formula; space group; system; method; remark; result; expt.
Zr2Ta3Al intermetallic; Cmmm; -; PET-MAD-S 1.6 (machine-learned potential); -; elastic Debye temperature 265.9 K; -
ordered Mg0.75Zn0.25Te; P-43m; ε_biax = +4.5% in the (111) plane, all other strains zero; WC; -; "energy relative to the unstrained cell 35.02 meV/atom; mean in-plane stress, positive in tension 3.521 GPa"; -
yttrium zirconium boride (YZrB4); P6/mmm; 1/1 SL; optB88-vdW; -; formation energy -0.90 eV per atom; -
CGe2Si5; P3m1; +2.25% shear strain between [11-20] and [1-100]; r²SCAN; -; lowest optical phonon at the zone centre (negative if imaginary) 77.26 cm⁻¹; -
Zn4Si; I-42m; -; PET-OMat-S (machine-learned potential); without LO-TO splitting; highest zone-center phonon frequency 292 cm⁻¹; -
Ag3Cu intermetallic; I4/mmm; -; r²SCAN; -; volume 15.9 Å³ per atom; -
NbOsAs; F-43m; on the lattice of NbOsSb; HSE06; -; theoretical smallest direct gap 1.441 eV; -
delafossite copper(I) gallium oxide; -; pressurized to 10 GPa; HSE06; -; theoretical band gap 2.70 eV; CuGaO2 (R-3m) at ambient pressure: band gap = 2.55 eV (powder, optical absorption)
barium palladium antimonide (BaPd2Sb); R-3m; -; r²SCAN; -; "resistivity from phonons at 300 K (in the basal plane) 21.55 μΩ cm; resistivity from phonons at 300 K (along c) 896.4 μΩ cm; electron-phonon coupling constant λ 0.460; electrons' mean free path at 300 K 6.221 nm"; -
lanthanum aluminum silicide (LaAlSi); P-6m2; -; PBEsol; doubtful; mean Fermi velocity 3.616 10⁵ m/s; -
LiCdTeI; R3m; -; LDA; -; volume 31.7 Å³ per atom; -
gallium aluminum arsenide (Ga2AlAs3); I-4m2; pressurized to 0.5 GPa; r²SCAN; -; volume 22.6 Å³ per atom; -
Cs2RbAsF6; Fm-3m; -; DD-RSH-CAM; -; theoretical smallest direct gap 8.380 eV; -
Bi2S2Te; C2/m; -; HSE06+D3(BJ); doubtful; hole mass (harmonic mean over directions) 0.583 m_e; -
Al2ZnGeO6; R3; -; rigid-ion Morse (force field); -; lowest optical phonon at the zone centre (negative if imaginary) 187.4 cm⁻¹; -
zinc nitride (Zn2N); Pnnm; at the lattice parameters of Co2N; r²SCAN; -; density of states within about 0.2 eV of the Fermi level 0.319 states/eV per atom; -